crystal	symmetry	case	theory	remark	result	lab value
trigonal Sn3S5Se	P3m1, no. 156	Se-site P, 1-in-4 replacement	PBE+D3(BJ)	-	cell parameter a 3.672 Å; lattice parameter c 17.75 Å; ⟨d⟩ from the doped site to its 3 NNs 2.619 Å; relative change in volume per atom -0.531 %	-
B2 CuPd	Pm-3m, no. 221	Cu-site Ag, 1-in-16 replacement	DFT (PBEsol)	-	N(E) within ~0.4 eV of EF 0.649 states/eV per atom	-
cubic TiSc3N4	Pm-3m, no. 221	Ti-site Pb, 1-in-4 replacement	DFT (PBE)	-	cell parameter a 4.506 Å; ⟨d⟩ from the doped site to its 6 NNs 2.490 Å; relative change in volume per atom 4.768 %	-
tetragonal Pd2LaGe2	I4/mmm, no. 139	neutral O interstitial, supercell of 25 atoms	DFT-LDA	-	N(E) within ~0.4 eV of EF 0.520 states/eV per atom	-
MgMn3F8	Immm	-	HSEsol	-	calculated widest DOS gap near the Fermi level EF 4.767 eV; calculated occupied-unoccupied gap 4.767 eV; maximum local spin moment 4.648 μ_B	-
hexagonal MoHfN2	P-6, no. 174	-	r2SCAN meta-GGA	-	cell parameter a 5.233 Å; lattice parameter c 5.820 Å	-
monoclinic SnSi4	Cm, no. 8	neutral Sn-site vacancy (site 1 of 2), supercell of 30 atoms	DFT (PBEsol)	-	mean outward displacement of first-shell atoms from the defect site -0.620 Å; maximum change in position of a host atom 0.768 Å	-
TaSe2	P63/mmc	sheet, 1 layer	r2SCAN+D3(BJ)-ATM+SOC	-	electron work function 5.47 eV	TaSe2 (P63/mmc): work function 5.5 eV (film, 4 layers, in-situ ultraviolet photoemission)
hexagonal MoZrP2	P-6m2, no. 187	(11-20)-oriented surface, t_film = 4.9 Å	PET-OMAD-S (machine-learned potential)	-	surface energy 2.03 J m⁻²	-
tetragonal AuHf2	I4/mmm, no. 139	neutral Au-site vacancy, biaxially strained by -0.75% in the (001) plane, supercell of 27 atoms, hafnium-rich	DFT (PBEsol)	-	formation energy E_f 0.93 eV	-
CaAl2Si2-type Cd2BaAs2	P-3m1, no. 164	(10-11)-oriented surface, t_film = 10.6 Å	HSE06 hybrid DFT	-	calculated band gap 1.25 eV	bulk Cd2BaAs2 (P-3m1): band gap 0.73 eV (powder, photoluminescence)
trigonal Nb3NaK2O9	P3m1, no. 156	neutral O-site vacancy (site 3 of 3), 30-site supercell, all Δμ = 0 relative to the elemental phases	MACE-MPA-0+D3(BJ) (machine-learned potential)	-	formation energy E_f 4.62 eV	-
tetragonal Al2InScN4	I-4, no. 82	neutral Sc antisite on the In site, 32-site supercell, all Δμ = 0 relative to the elemental phases	r2SCAN meta-GGA	doubtful: it includes the strain energy of another functional's geometry	formation energy E_f -3.21 eV	-
η-diiron carbide	-	-	DFT (PBE)	-	N(E) within ~0.2 eV of EF 0.772 states/eV per atom; electron spin polarization in an energy window around EF -52.89 %; maximum local spin moment 1.609 μ_B	-
tetragonal GaAl3Se4	I-42m, no. 121	-	r2SCAN meta-GGA	-	cell volume per atom 23.8 Å³ per atom	-
trigonal AlInAsSb	P3m1, no. 156	(11-20)-oriented surface, t_film = 13.0 Å	DFT (PBEsol)	-	electron affinity (EA) 4.14 eV	-